DFT results

compound	space group	case	functional	calculated electronic band gap [eV]	expt.
GaAl$_{2}$P$_{3}$	P3m1, trigonal	at a pressure of 4 GPa	HSE06 hybrid DFT	2.18	-
HfTi$_{3}$O$_{8}$	Pm, monoclinic	-	r2SCAN50	8.12	-
Mg$_{3}$CdTe$_{4}$	P-43m, cubic	at a pressure of 2 GPa	M11	7.18	Mg3CdTe4 (alloy, F-43m): band gap = 2.8 eV (film)
fergusonite lutetium niobate	-	ε$_{biax}$ = +2% in the (001) plane	PBEsol0+SOC	6.08	-